Calculated properties

| crystal | symmetry | method | result | lab value |
|---|---|---|---|---|
| PbZnSTe | R3m | r2SCAN | ρ_calc 5.821 g/cc; mean nearest-neighbour (NN) spacing 2.649 angstrom; lattice parameter a 4.016 angstrom; lattice parameter c 26.48 angstrom; ⟨d⟩ from the Pb site to its 4 NNs 3.128 angstrom | - |
| Ruddlesden–Popper SRO327 | I4/mmm, #139 | PBEsol | ρ_calc 6.202 g/cc; mean nearest-neighbour (NN) spacing 2.107 angstrom; lattice parameter a 3.899 angstrom; lattice parameter c 20.32 angstrom; ⟨d⟩ from the Ru site to its 6 NNs 1.965 angstrom | a = 3.887, c = 20.732 Å (295 K, powder X-ray diffraction) |
| SbSn2 | P2, #3 | PBEsol | ρ_calc 7.279 g/cc; mean nearest-neighbour (NN) spacing 3.044 angstrom; lattice parameter a 3.145 angstrom; b lattice parameter 25.23 angstrom; lattice parameter c 4.408 angstrom; interaxial angle β in the conventional cell 110.5 ° | - |
| vanadia | P21/c, #14 | r2SCAN | ρ_calc 3.102 g/cc; mean nearest-neighbour (NN) spacing 1.672 angstrom; lattice parameter a 9.595 angstrom; b lattice parameter 4.878 angstrom; lattice parameter c 8.945 angstrom; interaxial angle β in the conventional cell 111.6 ° | V2O5 (Pmmn): density = 3.36 g/cm³ (293 K) |
| GeTeO4 | Cmmm | PBEsol | ρ_calc 6.136 g/cc; mean nearest-neighbour (NN) spacing 1.959 angstrom; lattice parameter a 6.761 angstrom; b lattice parameter 6.812 angstrom; lattice parameter c 3.105 angstrom; ⟨d⟩ from the Ge site to its 6 NNs 1.941 angstrom | - |
| Hf2SnO6 | Immm | PBE | ρ_calc 9.470 g/cc; mean nearest-neighbour (NN) spacing 2.201 angstrom; lattice parameter a 3.575 angstrom; b lattice parameter 5.113 angstrom; lattice parameter c 10.97 angstrom; ⟨d⟩ from the Sn site to its 8 NNs 2.219 angstrom | - |
| arsenic(III) iodide | P-31m, #162 | PBE+D3(BJ) | ρ_calc 5.165 g/cc; mean nearest-neighbour (NN) spacing 2.866 angstrom; lattice parameter a 7.059 angstrom; lattice parameter c 6.789 angstrom; ⟨d⟩ from the As site to its 6 NNs 2.866 angstrom | AsI3 (R-3): density = 4.69 g/cm³ (298 K) |
| HfS2 | I41/amd | PBE | ρ_calc 5.628 g/cc; mean nearest-neighbour (NN) spacing 2.525 angstrom; lattice parameter a 5.035 angstrom; lattice parameter c 11.29 angstrom; ⟨d⟩ from the S site to its 3 NNs 2.532 angstrom | HfS2 (P-3m1): density = 6.03 g/cm³ |